compound; space group; case; functional; remark; maximum zone-center phonon frequency (no LO-TO splitting) [1/cm]; expt.
trigonal Zr2N2S; P-3m1; -; r²SCAN; without LO-TO splitting; 590; -
orthorhombic TiW; Cmmm; +0.8% (010) biaxial strain; EAM (force field); without LO-TO splitting; 274; -
tetragonal K2ZrWO6; P4/mmm; -; PBE; without LO-TO splitting; 793; -
rhombohedral InAlPAs; R3m; +4.5% shear deformation between [1-100] and [0001]; MACE-MPA-0 (machine-learned potential); without LO-TO splitting; 366; -
hexagonal TaMoN2Cl2; P-6m2; -; PBE+D3(BJ); without LO-TO splitting; 643; -
tetragonal Fe2PtNi; I4/mmm; -; SevenNet-0 (machine-learned potential); without LO-TO splitting; 214; -
cubic InSn; Pm-3m; -; PBE; without LO-TO splitting; 80; -
trigonal Al2SeS; P3m1; -; PET-MAD-S 1.6+D3(BJ) (machine-learned potential); without LO-TO splitting; 456; -
rhombohedral MgCd4O5; R-3m; -; MACE-MPA-0 (machine-learned potential); without LO-TO splitting; 461; -
hexagonal Mg4PI5; P-62m; -; PET-OMAD-S (machine-learned potential); without LO-TO splitting; 382; -
HfTeF2; P4/mmm; -1% biaxial strain in the (001) plane; PBEsol; without LO-TO splitting; 493; -
trigonal HgZn2SeTe2; P3m1; -3.6% biaxial strain in (0001), no Poisson relaxation; PBEsol; without LO-TO splitting; 232; -
TiMo3; Cmmm; -; PBE; without LO-TO splitting; 249; -
cubic KNaSbNbO6; F-43m; -1.5% (110) biaxial strain; PBE; without LO-TO splitting; 883; -
tetragonal SnPbSeTe; P4/mmm; -; PBEsol; without LO-TO splitting; 100; -
orthorhombic BaLaAu10; Pmmm; -; PET-MAD-S 1.6 (machine-learned potential); without LO-TO splitting; 146; -
SnSi5C6; P3m1; at 6 GPa; PBEsol; without LO-TO splitting; 964; -
rhombohedral zinc tin nitride; R3m; -; SevenNet-l3i5 (machine-learned potential); without LO-TO splitting; 609; -
InAlN2; R-3m; -; PBE; without LO-TO splitting; 590; -
L21 AuAgZn2; -; +1.6% (001) biaxial strain; PBEsol; without LO-TO splitting; 158; -
tetragonal scandium niobate; P-4m2; keeping the YNbO4 lattice; PBEsol; without LO-TO splitting; 594; -
Sn2ZnSeTe2; P3m1; -; PET-OMat-S (machine-learned potential); without LO-TO splitting; 155; -
tetragonal La2ScYO6; P4/mmm; -; PET-OMat-S (machine-learned potential); without LO-TO splitting; 737; -
ZrSi3O8; Cmmm; on the lattice of GeSi3O8; PET-OMat-S (machine-learned potential); without LO-TO splitting; 1028; -
rhombohedral In2TeSe; R3m; -; rVV10; without LO-TO splitting; 197; -
orthorhombic Ag2CuSn; Pmn21; -; PBEsol; without LO-TO splitting; 189; -
Al4Sb3N; P-43m; on the lattice of Ga4Sb3N; PET-OMat-S (machine-learned potential); without LO-TO splitting; 422; -
Th3Si2; P4/mbm; +2% biaxial strain in the (100) plane; PBEsol; without LO-TO splitting; 332; -
rhombohedral AgLiCl2; R-3m; -0.5% strain applied along the [0001] axis; PBEsol; without LO-TO splitting; 278; -
trigonal In2CS; P3m1; -1% (0001) biaxial strain; PBEsol; without LO-TO splitting; 533; -
cubic Li3Bi; Fm-3m; -; PBE; without LO-TO splitting; 318; -
trigonal Te; P3221; -; PBEsol; without LO-TO splitting; 126; highest zone-centre phonon 144 cm⁻¹ (crystalline tellurium (helical chains), Raman spectroscopy)